First-principles data

| Formula | Space group | Case | Method | Remark | Result | experiment |
|---|---|---|---|---|---|---|
| tetragonal W4Mo | I4/m | - | DFT-PBE | - | calculated VBM–CBM gap 0.0 eV | - |
| cubic PdCu3 | Pm-3m | on the lattice of PdAu3 | DFT-PBE | - | density of states within about 0.2 eV of the Fermi energy 0.378 states/eV per atom; mean magnitude of the group velocity on the Fermi surface 7.411 10⁵ m/s | - |
| rhombohedral BaSc2ZrO6 | R32 | - | MACE-MPA-0 (machine-learned potential) | - | V/N 14 Å³ per atom | - |
| cubic LiBaTiBiO6 | F-43m | at 12 GPa | PBE0 | - | calculated VBM–CBM gap 3.4 eV | - |
| rhombohedral Ru4GeSi3 | R3 | - | revTPSS | doubtful: it includes the strain energy of another functional's geometry | ΔE_f -0.6 eV atom⁻¹ | - |
| orthorhombic PtFeBO4 | Pnma | - | PBE+U | - | net spin moment 0.0 μ_B/atom | - |
| NaNbO3 | Pm-3m | - | DFT-PBEsol | - | ΔE_f -2.5 eV atom⁻¹ | NaNbO3 (rhombic, Pbcm): formation enthalpy -1325 kJ/mol, or -2.747 eV/atom (298 K) |
| rhombohedral Na2TaNbO6 | R3 | - | DFT-PBE | - | V/N 12 Å³ per atom | - |
| trigonal Bi2PCl | P3m1 | - | rev-vdW-DF2 | - | mass density 7.152 g cm⁻³; mean NN distance 2.868 Å; cell parameter a 4.173 Å; unit-cell parameter c 22.37 Å; Bi-site bond distance averaged over the first neighbor shell 2.888 Å | - |
| Fe7Co5Ni2 | Cmmm | +2.25% shear strain between [100] and [001] | DFT-PBE | - | mean NN distance 2.440 Å; minimum first-shell distance around Ni 2.441 Å; longest Ni bond length in the first coordination shell 2.493 Å | - |
| orthorhombic SnSiO4 | Cmmm | +0.8% biaxial strain in the (001) plane | DFT (LDA) | - | softest optical mode frequency at q = 0 (negative if unstable) 105.8 1/cm | - |
| Mg3ZnF8 | Pmmm | - | SevenNet-l3i5+D3(BJ) (machine-learned potential) | - | softest optical mode frequency at q = 0 (negative if unstable) 70.56 1/cm | - |
| trigonal PtWSe4 | P3m1 | - | DFT-PBEsol | doubtful | density of states within about 0.2 eV of the Fermi energy 0.194 states/eV per atom | - |
| rhombohedral Cd5S3Se2 | R3m | +1% biaxial strain in the (0001) plane | PET-OMAD-S+D3(BJ) (machine-learned potential) | without LO-TO splitting | maximum zone-center phonon frequency (no LO-TO splitting) 298 1/cm | - |
| 1T-HfSe2 | P-3m1 | -1.5% uniaxial strain along [11-20] | PBE+D3(BJ) | - | V/N 24 Å³ per atom | - |
| monoclinic MgZnSi2O6 | Cm | +1% biaxial strain in the (100) plane | PET-OMAD-S (machine-learned potential) | - | V/N 10 Å³ per atom | - |
| trigonal SnZr2Te6 | P-3m1 | on the lattice of SnPt2Te6 | r²SCAN+rVV10 | - | density of states within about 0.2 eV of the Fermi energy 0.304 states/eV per atom | - |
| orthorhombic TaCoAs | Pnma | - | DFT-PBE | - | maximum spin magnetic moment on a single atom 0.000 μ_B | - |
| orthorhombic Ca2ZnGe | Fmmm | - | DFT-PBE | - | ΔE_f -0.4 eV atom⁻¹ | - |
| monoclinic Co2Ni2PtSi3 | Pm | - | DFT-PBE | - | ΔE_f -0.3 eV atom⁻¹ | - |
| tetragonal Sr2TiPbO6 | P4/mmm | - | DFT-PBEsol | - | ΔE_f -2.4 eV atom⁻¹ | - |
| monoclinic Ga3Al2P5 | Cm | -3% uniaxial strain along [100], other dimensions held | GFN1-xTB (tight binding) | - | strain energy E_s 8.695 meV atom⁻¹; σ (uniaxial, tension positive) -4.337 GPa | - |
| trigonal LuInN2 | P3m1 | on the lattice of ScInN2 | GW (G₀W₀@PBE) | doubtful | calculated VBM–CBM gap 0.5 eV | - |
| MgCd3Zn3O7 | Cm | +1.6% uniaxial strain along [001] | revPBE+D3 | - | m_e* 0.13 m₀ | - |
| tetragonal PrVO2S | P4/mmm | - | PET-OMat-S (machine-learned potential) | - | V/N 15 Å³ per atom | - |
| cubic Tl3TaSe4 | I-43m | - | DFT-PBE | without LO-TO splitting | maximum zone-center phonon frequency (no LO-TO splitting) 266 1/cm | - |
| rhombohedral TaWGe2 | R-3m | - | PET-OMAD-S (machine-learned potential) | - | stiffness matrix element C44 106.3 GPa; Poisson's ratio from the Hill-averaged bulk and shear moduli 0.409; longitudinal acoustic velocity (polycrystalline average) 4.180 km/s; shear sound speed (polycrystalline) 1.643 km/s; elastic Debye temperature θ_D 215.6 K | - |
| trigonal CdZnSSe | P3m1 | +1.5% biaxial strain in the (0001) plane, other dimensions held | PBEsol+D3 | - | orientationally averaged effective hole mass (harmonic average) 0.281 m₀ | - |
| rhombohedral LaScO3 | R-3c | - | DFT (LDA) | - | V/N 13 Å³ per atom | LaScO3 (Pnma): volume 13.31 Å³/atom (diffraction) |
| monoclinic Sc2AlGaO6 | Cm | +2.4% biaxial strain in the (010) plane | optB88-vdW | - | m_e* 0.55 m₀ | - |
| cubic LuAuSn | F-43m | - | DFT-PBE | - | cell parameter a 6.647 Å; mass density 11.10 g cm⁻³; mean NN distance 2.878 Å; minimum first-shell distance around Sn 2.878 Å; longest Sn bond length in the first coordination shell 2.878 Å | a = 6.563 Å (MgAgAs type, X-ray powder diffraction) |
| orthorhombic SiCN2H5BrCl2 | Pmm2 | at 1 GPa | DFT (LDA) | - | m_e* 0.26 m₀ | - |